First-principles data

We ran MACE-MPA-0 (machine-learned potential) on InGaNAs (space group R3m) (biaxial ε∥ = -3%, (0001) plane) and found that its mean atomic volume is 18.7 Å³/atom.
When MgHgZnS3 (space group P3m1) is calculated with SevenNet-l3i5 (machine-learned potential), the mean atomic volume is 18.8 Å³/atom.
When Ca3Zr3Sn2C2 (space group P-4m2) (biaxial ε∥ = -0.5%, (100) plane) is calculated with SevenNet-0 (machine-learned potential), the mean atomic volume is 20.9 Å³/atom.
We ran PBEsol on B4NP3 (space group Pmm2) and found that its mean atomic volume is 10.1 Å³/atom.
When B5N2P3 (space group Imm2) is calculated with GFN1-xTB (tight binding), the mean atomic volume is 9.3 Å³/atom.
When Mo3ReS6Se2 (space group P3m1) is calculated with rev-vdW-DF2, the mean atomic volume is 18.4 Å³/atom.
As measured, GaN (P63mc) has a volume of 11.52 Å³/atom (diffraction). When NaCl-type gallium(III) nitride is calculated with MACE-MPA-0 (machine-learned potential), the mean atomic volume is 9.7 Å³/atom.
When ordered Sn0.5Ge0.25Si0.25 (space group P-4m2) (uniaxial [110] strain of +0.5%) is calculated with r²SCAN, the mean atomic volume is 28.0 Å³/atom.
When Ag4TiS4 (space group I-42m) is calculated with PBEsol, the mean atomic volume is 21.0 Å³/atom.
Experiment gives HfN (Fm-3m) a volume of 11.53 Å³/atom (diffraction). We ran PBEsol on HfN (hafnium mononitride) (space group P63/mmc) and found that its mean atomic volume is 11.8 Å³/atom.
When NbZrSi2O8 (space group I-4m2) (uniaxial [001] strain of +3.6%) is calculated with PET-OMat-S (machine-learned potential), the mean atomic volume is 11.2 Å³/atom.
We ran r²SCAN on Hf2Rh (space group I4/mcm) (biaxial ε∥ = -1%, (100) plane) and found that its mean atomic volume is 19.2 Å³/atom.
When TaIr3 (Pm-3m) is measured, the volume is 14.67 Å³/atom (diffraction). We ran r²SCAN on Cu3Au-type TaIr3 and found that its mean atomic volume is 14.9 Å³/atom.
We ran PBEsol on NbP (niobium phosphide) (space group I41md) (biaxial ε∥ = -1.6%, (100) plane) and found that its mean atomic volume is 15.3 Å³/atom.
We ran PET-MAD-S 1.6 (machine-learned potential) on GaAl2B3Sb6 (space group P3m1) and found that its mean atomic volume is 23.4 Å³/atom.
In the lab, Tc (P63/mmc) shows a volume of 14.30 Å³/atom (diffraction). When hcp Tc (space group P63/mmc) is calculated with PBEsol, the mean atomic volume is 14.0 Å³/atom.